Simulation summary

Q: What does DFT (r2SCAN) give for AlGa$_2$In$_3$As$_6$ (P3m1, trigonal)?
A: The theoretical smallest direct gap is 0.368 eV.

Task: estimate the evGW0@PBEsol result for ZrHf$_2$GeO$_8$ (C222, orthorhombic).
Answer: theoretical smallest direct gap 6.045 eV

Q: What does WC give for ZnNa$_4$As$_2$ (R$\bar{3}$m, rhombohedral) (-2.4% biaxial strain in the (0001) plane)?
A: The theoretical smallest direct gap is 0.655 eV.

Q: What does hybrid DFT (HSE06) give for AlSiO$_3$ (P$\bar{3}$1m, trigonal)?
A: The theoretical smallest direct gap is 7.188 eV and the hole conductivity effective mass (directional harmonic mean) is 0.790 m_e.

Task: estimate the hybrid DFT (HSE06) result for Sr$_2$Ba$_2$P$_2$O (I4/mmm, tetragonal) (+2% biaxial strain in the (001) plane).
Answer: theoretical smallest direct gap 1.306 eV, strain energy per atom 7.836 meV/atom and direction-averaged in-plane stress σ$_{ip}$ (positive for tension) 2.126 GPa

Q: What does PBEsol+U give for TiBa$_2$OS$_3$ (Immm, orthorhombic) (on the lattice of Ba2HfOS3)?
A: The theoretical smallest direct gap is 1.264 eV.

Q: What does HISS give for Cu2HgGeSe2Te2 (Fmm2) (remark: doubtful)?
A: The theoretical smallest direct gap is 0.619 eV.

Task: estimate the hybrid DFT (HSE06) result for ordered Ge$_{0.375}$Si$_{0.625}$ (R3m, rhombohedral) (+0.8% uniaxial strain along [0001]).
Answer: theoretical smallest direct gap 1.537 eV, strain energy per atom 0.751 meV/atom and uniaxial stress (+ tensile, − compressive) 1.425 GPa

Task: estimate the hybrid DFT (HSE06) result for AlNaSe$_2$ (R3m, rhombohedral).
Answer: theoretical smallest direct gap 3.020 eV

Q: What does hybrid DFT (HSE06) give for Sn2Ge3SiN8 (R3m) (-0.75% uniaxial strain along [0001])?
A: The theoretical smallest direct gap is 2.910 eV.

Task: estimate the evGW@r2SCAN result for B$_3$PAsSb (P3m1, trigonal) (at 2 GPa).
Answer: theoretical smallest direct gap 2.468 eV

Experiment gives Cd0.8Hg0.2Te (alloy, F-43m) a band gap of 1.05 eV (300 K, optical transmission).
Task: estimate the DD-RSH-CAM+SOC result for ordered Cd$_{0.8}$Hg$_{0.2}$Te (R3m, rhombohedral).
Answer: theoretical smallest direct gap 0.900 eV

Task: estimate the HISS result for SrY2F8 (C2/m) (-1% uniaxial strain along [001]).
Answer: theoretical smallest direct gap 10.62 eV

Q: What does LC-ωPBE give for lead metasilicate (PbSiO$_3$) (Pm$\bar{3}$m, cubic) (-4.5% biaxial strain in the (001) plane, other dimensions held)?
A: The theoretical smallest direct gap is 8.381 eV.

Q: What does TASK give for SnBe$_2$SiAs$_4$ (I$\bar{4}$, tetragonal) (+1.6% biaxial strain in the (110) plane, other dimensions held)?
A: The theoretical smallest direct gap is 1.764 eV.

Task: estimate the DSH result for Al$_2$Ca$_3$As$_4$ (C2/c, monoclinic) (+2.4% biaxial strain in the (010) plane, other dimensions held).
Answer: theoretical smallest direct gap 2.034 eV